Simulation summary

We ran DFT-PBE on TiSi₂N₄ (I4̄2d) (on the lattice of GeSi2N4) and found that its mean nearest-neighbour distance is 1.771 Å and its mean distance between the titanium site and the 4 closest atoms is 1.907 Å. We ran DFT-PBE on zinc fluoride (Fm3̄m) (remark: without LO-TO splitting) and found that its ω_max(Γ) is 342 1/cm. In experiments on ZnF2 (rutile, P42/mnm), the highest zone-centre phonon is 522 cm⁻¹ (single crystal, B2g mode). When Pt₃PdSiGe₃ (Pm) is calculated with DFT (r2SCAN), the DOS near EF (about ±0.2 eV) is 0.251 states/eV per atom. When ilmenite-type MnSnO3 (R-3) (-1.5% biaxial strain in the (0001) plane) is calculated with DFT (LDA), the largest atomic spin magnetic moment is 4.690 Bohr magnetons. We ran DFT (r2SCAN) on AlScLu₂O₆ (I4/m) (at 6 GPa) and found that its (V − V0)/V0 is -2.897 %. When potassium thioantimonate (Cmc2₁) is calculated with DFT-PBE, the electron band mass is 0.57 m_e. When CdMgSe2 (P-6m2) is calculated with rev-vdW-DF2 (remark: doubtful), the DOS near EF (about ±0.2 eV) is 0.083 states/eV per atom. When VGaS₄ (Cmmm) (at 6 GPa) is calculated with DFT-PBEsol, the a is 7.707 Å, the lattice constant b is 8.028 Å, the c-axis lattice parameter is 3.333 Å, the density ρ is 4.008 g/cm^3, the mean nearest-neighbour distance is 2.282 Å and the shortest Ga nearest-neighbour distance is 2.297 Å. When Cd₂BaP₂ (P3̄m1) (+1.6% biaxial strain in the (0001) plane, other dimensions held) is calculated with DFT-PBE (remark: doubtful), the static dielectric constant ε0 is 26.3. We ran DFT-PBE on Zn₂CdMgO₄ (Amm2) (-0.75% uniaxial strain along [010]) (remark: without LO-TO splitting) and found that its ω_max(Γ) is 553 1/cm. We ran GLLB-SC on V₂NbTaO₁₀ (Pm) (+1% biaxial strain in the (100) plane) and found that its direction-averaged hole mass mh (harmonic mean) is 4.841 m_e. When HgCd₃S₂Se₂ (Pmm2) (+1.5% biaxial strain in the (100) plane, other dimensions held) is calculated with DFT-PBEsol, the mean nearest-neighbour distance is 2.592 Å, the shortest Hg nearest-neighbour distance is 2.589 Å and the longest Hg bond length in the first coordination shell is 2.673 Å. When AlGaSb₂ (P4̄m2) is calculated with PET-OMAD-S (machine-learned potential), the lowest optical-branch frequency at the BZ center (negative for an imaginary mode) is 59.87 1/cm. We ran DFT-PBE on Sn₂ZnCdO₆ (R3) (+1.5% shear strain between [11-20] and [0001]) and found that its mean nearest-neighbour distance is 2.086 Å, its shortest O nearest-neighbour distance is 2.060 Å and its longest O bond length in the first coordination shell is 2.403 Å. When SiGe (P3m1) (+1.2% biaxial strain in the (0001) plane) is calculated with DFT-PBEsol, the lattice strain perpendicular to the (0001) planes is -0.487 %. When Hf₃SrBa₂O₉ (P4/mmm) is calculated with PBEsol+U, the electron band mass is 0.46 m_e. When PdNi (R-3m) (+0.75% biaxial strain in the (0001) plane) is calculated with DFT-PBE, the lattice strain perpendicular to the (0001) planes is -0.547 %. When Al₃Cu (P4/mmm) is calculated with DFT (r2SCAN), the transverse elastic wave velocity in the polycrystal is 3.852 km s⁻¹ and the θD from the mean sound velocity is 521.7 K. When CuAu-ordered GaInSb₂ (-1.6% uniaxial strain along [100]) is calculated with PET-OMat-S (machine-learned potential), the E_strain is 1.498 meV atom⁻¹ and the uniaxial normal stress (compression negative) is -0.898 GPa. When CrTiN (Cmmm) is calculated with DFT-PBE, the V/N is 11.0 Å3/atom. We ran rSCAN on CuAl2-type chromium diantimonide (spins alternating (110) planes) and found that its DOS near EF (about ±0.4 eV) is 0.501 states/eV per atom and its largest atomic spin magnetic moment is 2.805 Bohr magnetons. As measured, CrSb2 (orthorhombic marcasite, Pnnm) has an ordered moment of 1.9 μB (for Cr, neutron diffraction). When wurtzite indium phosphide (P6₃mc) is calculated with GW (G0W0@PBE), the theoretical bandgap energy is 1.26 eV. In experiments on InP (P63mc), the band gap is 1.42 eV (nanostructure, 300 K, photoluminescence). When RuPtGeSi (P2₁) (on the lattice of PtNiGeSi) is calculated with DFT-PBE, the DOS near EF (about ±0.2 eV) is 0.315 states/eV per atom. When Ca₂Na₂AsSb (P4mm) is calculated with DFT-PBEsol, the theoretical bandgap energy is 0.92 eV.